DFT results

BiTl2Rb in Fm-3m, same cell size and shape as KTl2Bi | LAK | density of states N(E) averaged over approximately EF ± 0.2 eV 0.154 states/eV per atom | avg. Fermi velocity vF 4.887 10⁵ m/s
TiZrBa2O6 in Pmm2, +0.8% [100] uniaxial strain | PBEsol | conduction-band effective mass 0.77 m_0
ReO3-type tungsten trioxide | PBE | calculated minimum vertical band gap 1.624 eV [experiment: WO3 (P21/c): smallest direct gap = 3.5 eV (direct optical gap, photoelectrochemical)]
TaWCo6 in P4/mmm | PBEsol (remark: doubtful) | net magnetic moment μ 0.00 μB/atom
nickel(II) sulfide (NiS) in P4/nmm | LDA (VWN) | density of states N(E) averaged over approximately EF ± 0.2 eV 1.049 states/eV per atom | avg. Fermi velocity vF 3.394 10⁵ m/s
cubic lithium iodide | PBE | volume per atom 27.3 Å³ per atom [experiment: volume = 27.00 Å³/atom (diffraction)]
Au3CuSn4 in P2/m | PET-OMat-S (machine-learned potential) | compression modulus 71 GPa
MoTiSSe3 in P3m1, same cell size and shape as WMoSSe3 | r2SCAN+rVV10 | density of states N(E) averaged over approximately EF ± 0.2 eV 0.149 states/eV per atom
forsterite (Mg2SiO4) in Pnma | r2SCAN | harmonic average of the effective mass of holes over crystal directions 2.144 m_0
RuHfSr3O7 in I4mm, (001) plane strained biaxially by +1.6%, remaining dimensions unchanged | PBE (remark: doubtful) | density of states N(E) averaged over approximately EF ± 0.4 eV 0.243 states/eV per atom | energy relative to the unstrained structure 6.561 meV/atom
Sc2TaNbO8 in P2 | SevenNet-0 (machine-learned potential) | volume per atom 12.0 Å³ per atom
mixed-valence perovskite AuCsCl3, +1.6% [001] uniaxial strain | PBEsol | volume per atom 29.4 Å³ per atom [experiment: unstrained AuCsCl3 (I4/mmm): volume = 30.49 Å³/atom (diffraction)]